Computed values

| Compound | Symmetry | Case | Method | Result | experiment |
|---|---|---|---|---|---|
| ReRh$_{5}$Ni$_{2}$ | I4/mmm, #139 | - | PBEsol | DOS within ~0.2 eV of E$_{F}$ 1.209 states/eV per atom; spin polarization near the Fermi level -11.87 %; maximum spin magnetic moment on a single atom 0.313 Bohr magnetons | - |
| Co$_{2}$B | I4/mcm, #140 | - | r2SCAN | DOS within ~0.2 eV of E$_{F}$ 0.557 states/eV per atom; spin polarization near the Fermi level -63.97 %; maximum spin magnetic moment on a single atom 1.452 Bohr magnetons | ordered moment = 0.764 μB (for Co, saturation magnetization) |
| Pd$_{2}$Si$_{3}$ | P6$_{3}$/mmc, #194 | on the lattice of Pd2Ge3 | HSE06 | DOS within ~0.2 eV of E$_{F}$ 0.253 states/eV per atom | - |
| Nb3ZnIn2 | P4/mmm | - | r2SCAN+rVV10 | DOS within ~0.2 eV of E$_{F}$ 0.400 states/eV per atom | - |